{"compound": "monoclinic GaAlO₃", "space_group": "Cm", "system": "pressure: 3 GPa", "method": "DFT (PBEsol)", "atomic volume [Å³/atom]": 9.8}
{"compound": "tetragonal Pb₂TiSnO₆", "space_group": "I4/m", "system": "biaxially strained by +1% in the (110) plane", "method": "SevenNet-0 (machine-learned potential)", "atomic volume [Å³/atom]": 13.4}
{"compound": "trigonal MgCo₇O₈", "space_group": "P3m1", "system": "uniaxial strain ε = -0.75% along [0001]", "method": "DFT (PBE)", "remark": "not the ground state", "atomic volume [Å³/atom]": 11.8}
{"compound": "TiWO5", "space_group": "Pmc21", "method": "DFT (PBEsol)", "atomic volume [Å³/atom]": 16.0}
{"compound": "SnSiGe", "space_group": "Cm", "system": "+0.8% biaxial strain in the (100) plane", "method": "DFT (PBE)", "atomic volume [Å³/atom]": 26.6}
{"compound": "α-germanium nitride", "system": "uniaxial strain ε = +3.6% along [0001]", "method": "SevenNet-0 (machine-learned potential)", "atomic volume [Å³/atom]": 13.0}
{"compound": "rhombohedral In₃Ga₃AlSb₇", "space_group": "R3m", "method": "CHGNet 0.3.0 (machine-learned potential)", "atomic volume [Å³/atom]": 32.6}
{"compound": "tetragonal SrCaFe₂O₆", "space_group": "P4/mmm", "system": "biaxially strained by -1.5% in the (100) plane", "method": "SevenNet-l3i5 (machine-learned potential)", "atomic volume [Å³/atom]": 11.4}
{"compound": "Sn2WReS8", "space_group": "Pmm2", "method": "DFT-LDA", "remark": "doubtful: the cells may differ in a second way, such as a distortion that only some of them made, so their differences needn't come from the stated change", "atomic volume [Å³/atom]": 19.4}
{"compound": "TiAlN2", "space_group": "P3m1", "method": "PET-OMat-S (machine-learned potential)", "atomic volume [Å³/atom]": 11.5}
{"compound": "Mn2PtNi5", "space_group": "P4/mmm", "system": "-1% uniaxial strain along [100]", "method": "PET-OMat-S (machine-learned potential)", "atomic volume [Å³/atom]": 11.9}
{"compound": "monoclinic Na₂In₂GeS₆", "space_group": "Cc", "system": "uniaxial strain ε = +0.75% along [100]", "method": "PET-OMAD-S (machine-learned potential)", "atomic volume [Å³/atom]": 25.3, "experimental value": "unstrained Na2In2GeS6 (Cc): volume 25.07 Å³/atom (293 K, diffraction)"}
{"compound": "hexagonal Eu₃Ni₇BC", "space_group": "P6₃/mmc", "method": "PBE+U", "atomic volume [Å³/atom]": 14.1}
{"compound": "MgSnGe2O4", "space_group": "I4mm", "system": "at 2 GPa", "method": "DFT-LDA", "atomic volume [Å³/atom]": 14.3}
{"compound": "monoclinic MgCo₃O₄", "space_group": "P2/m", "system": "uniaxial strain ε = -3.6% along [010]", "method": "DFT (PBEsol)", "atomic volume [Å³/atom]": 8.8}
{"compound": "SrCaO2", "space_group": "R-3m", "method": "SCAN", "atomic volume [Å³/atom]": 15.5}
{"compound": "trigonal In₃Al₃N₄As₂", "space_group": "P3m1", "method": "PBE+D3(BJ)", "atomic volume [Å³/atom]": 15.6}
{"compound": "SnSi3C2Ge2", "space_group": "Cm", "system": "+1% uniaxial strain along [001]", "method": "DFT (PBEsol)", "atomic volume [Å³/atom]": 16.7}
{"compound": "tetragonal CdSnO₂", "space_group": "P4/mmm", "method": "RPBE", "atomic volume [Å³/atom]": 15.7}
{"compound": "monoclinic Sc₂GeSiO₇", "space_group": "Cm", "method": "r2SCAN+rVV10", "atomic volume [Å³/atom]": 11.9}
{"compound": "TaVO5", "space_group": "P2/m", "system": "+2% biaxial strain in the (001) plane", "method": "DFT (PBEsol)", "atomic volume [Å³/atom]": 16.1, "experimental value": "unstrained TaVO5 (Pnma): volume 16.19 Å³/atom (diffraction)"}
{"compound": "Li2BiCl5", "space_group": "I4/m", "method": "DFT-LDA", "atomic volume [Å³/atom]": 22.7}
{"compound": "Au2Mg", "space_group": "I4/mmm", "method": "DFT (PBEsol)", "atomic volume [Å³/atom]": 17.2}
{"compound": "trigonal InGa₂P₃", "space_group": "P3m1", "method": "DFT (PBEsol)", "atomic volume [Å³/atom]": 21.8}